Computed values

alpha-GeSe (Pnma, orthorhombic) by B3PW91 => computed E_g 1.6 eV [experimental value: band gap = 1.13 eV (single crystal, room-temperature absorption)]
hexagonal WNbS₄ (P6̄m2, hexagonal), uniaxial [112̄0] strain of +2%, laterally clamped by GFN1-xTB (tight binding) => D(E) averaged from about 0.2 eV below to about 0.2 eV above E_F 0.760 states/eV per atom, E_strained − E_unstrained 3.255 meV per atom, uniaxial stress σ (positive in tension) 2.871 GPa
hexagonal Co₆MgGe₃Si₃ (P6̄m2, hexagonal), +2.4% isotropic strain within the (0001) plane by DFT-PBE => perpendicular strain ε_⊥ along the (0001) normal -0.875 %
monoclinic VTa₂C₃ (C2/c, monoclinic) by DFT-r2SCAN => calculated density 11.78 g/cm³, mean distance to the closest neighbouring atom 2.136 Å, a 5.359 Å, b-axis lattice constant 9.324 Å, cell parameter along the c axis 5.365 Å, β (conventional cell) 109.3 degrees
graphite (C) (P6₃/mmc, hexagonal), +3% equibiaxial strain in (0001), other strain components zero by rVV10 (remark: without LO-TO splitting) => maximum zone-center phonon frequency (no LO-TO splitting) 1331 1/cm [experimental value: unstrained C (P63/mmc): highest zone-centre phonon = 1338 cm⁻¹ (polycrystal, UV Raman)]
AgBaLaTeO6 (F-43m) by r²SCAN+D4 (remark: doubtful) => reciprocal of the direction-averaged inverse hole effective mass 0.763 m_0
orthorhombic TiZrO₄ (Pmmn, orthorhombic) by DFT (LDA) (remark: doubtful) => reciprocal of the direction-averaged inverse hole effective mass 1.532 m_0
orthorhombic SnPbCsI₅ (Fmmm, orthorhombic) by DFT-PBE => reciprocal of the direction-averaged inverse hole effective mass 1.989 m_0
monoclinic Zn₂SSe (Cm, monoclinic), -1% isotropic strain within the (100) plane by HSE06@PBE => computed E_g 2.8 eV
Sc2YN3 (P-3m1) by SevenNet-0 (machine-learned potential) => C44 105.2 GPa
NbWS₂Se₂, atomically thin sheet by PET-MAD-S 1.6 (machine-learned potential) => formation energy per atom -0.9 eV per atom
trigonal EuGe₂ (P3̄m1, trigonal) by DFT-PBE (remark: doubtful) => D(E) averaged from about 0.2 eV below to about 0.2 eV above E_F 0.385 states/eV per atom, spin polarization P close to the Fermi level 56.33 %